Simulation summary

| Crystal | Space group | System | Theory | Remark | Result | experimental value |
|---|---|---|---|---|---|---|
| Cu$_2$CdSnO$_4$ | C2/m, No. 12 | - | PBE | - | energy of formation -1.0 eV/atom | - |
| BiBr | C2/m | - | PET-OMAD-S+D3(BJ) (machine-learned potential) | - | volume 31 Å³/atom | - |
| TiMoS$_4$ | P$\bar{6}$m2, No. 187 | +0.75% shear strain between [11-20] and [1-100] | r²SCAN+D3(BJ) | - | mean distance to the nearest neighbour 2.410 Å; shortest distance from Mo to its first shell of neighbours 2.414 Å; longest distance from Mo to its first shell of neighbours 2.420 Å | - |
| WMo$_3$S$_4$Se$_4$ | Cm, No. 8 | +4.5% uniaxial strain along [001], other dimensions held | MACE-MPA-0+D3(BJ) (machine-learned potential) | - | energy relative to the unstrained cell 17.62 meV/atom; uniaxial stress, positive in tension 6.354 GPa | - |
| delafossite LaCuO$_2$ | R$\bar{3}$m, No. 166 | - | PBEsol | - | lattice constant a 3.823 Å; lattice constant c 16.87 Å; density 5.470 g/cm³; mean distance to the nearest neighbour 1.960 Å | a = 3.833, c = 17.092 Å (delafossite) |
| CuAl$_3$ | P4/mmm, No. 123 | - | EAM (force field) | - | shear modulus (Hill average) 61.00 GPa; Young's modulus (Hill average) 161.2 GPa; energy relative to the C2/m structure -33.44 meV/atom; Poisson's ratio (Hill average) 0.321; longitudinal speed of sound in a polycrystal 7.365 km/s; transverse speed of sound in a polycrystal 3.781 km/s | - |
| double perovskite Cs$_2$InSbBr$_6$ | - | -3% biaxial strain in the (111) plane | r2SCAN | - | computed band gap 0.2 eV | - |
| Li$_4$FeCo$_3$O$_8$ | R$\bar{3}$m, No. 166 | - | PBE | - | largest spin moment on one atom 0.977 μB | - |
| Pd$_3$Sn | P$\bar{6}$m2, No. 187 | +2.4% biaxial strain in the (0001) plane | LDA | - | density of states within about 0.2 eV of the Fermi level 0.697 states/eV per atom; mean Fermi velocity 3.874 10⁵ m/s; energy relative to the unstrained cell 6.108 meV/atom; mean in-plane stress, positive in tension 2.550 GPa | - |
| PdPtSbBi | P3m1, No. 156 | +5.4% shear strain between [11-20] and [0001] | MACE-MPA-0 (machine-learned potential) | - | energy relative to the unstrained cell 5.105 meV/atom; shear stress 1.345 GPa | - |
| BaCaZr$_2$O$_6$ | P4/mmm, No. 123 | on the lattice of BaSrZr2O6 | PBE0@PBE | - | computed smallest direct gap 6.139 eV | - |
| HfRu$_3$AlN$_3$ | P$\bar{6}$m2, No. 187 | - | r2SCAN | - | computed band gap 0.0 eV | - |
| Al2PAs | P-4m2 | - | r2SCAN | - | volume 22 Å³/atom | - |
| Sr$_4$SiIBr$_3$ | P$\bar{4}$3m, No. 215 | - | PBE | doubtful: the gap is so narrow that the bands may be inverted | hole mass (harmonic mean over directions) 0.368 m_e | - |
| magnesium germanium nitride | R3m, No. 160 | - | PET-OMAD-S (machine-learned potential) | - | elastic constant C44 52.32 GPa | - |
| GaAlNP | Pmc21 | -0.75% biaxial strain in the (001) plane | PBEsol | - | volume 15 Å³/atom | - |
| TaMo3S5Te3 | Pm | - | r²SCAN+rVV10 | - | computed band gap 0.0 eV | - |
| 4H-Ge | P63/mmc | - | PBE | - | lattice constant a 4.075 Å; lattice constant c 13.34 Å; density 5.031 g/cm³; mean distance to the nearest neighbour 2.493 Å; shortest distance from Ge to another atom 2.490 Å | a = 3.99, c = 13.107 Å (4-layer polytype, powder X-ray diffraction refinement); Ge (diamond, Fd-3m): density 5.3267 g/cm³ (300 K) |
| CuAlTi2O6 | R3 | -2.25% biaxial strain in the (0001) plane | r²SCAN+D3(BJ)-ATM | - | volume 9 Å³/atom | - |
| B2 argentous fluoride | - | - | WC | - | volume 13 Å³/atom | AgF (Fm-3m): volume 14.89 Å³/atom (diffraction) |
| Au$_4$InBi | R3, No. 146 | +3% uniaxial strain along [0001] | PBEsol | - | volume 20 Å³/atom | - |
| MoCrAlC | P6$_3$mc, No. 186 | - | MACE-MPA-0 (machine-learned potential) | - | lowest optical phonon at the zone centre (negative if imaginary) 75.36 cm⁻¹ | - |
| 4H-SiC | P63mc | - | PBEsol | - | energy of formation -0.3 eV/atom | formation enthalpy -66.6 kJ/mol (4H) |
| PtReS2Se2 | P3m1 | - | MACE-MPA-0 (machine-learned potential) | doubtful: it includes the strain energy of another functional's geometry | energy of formation 0.0 eV/atom | - |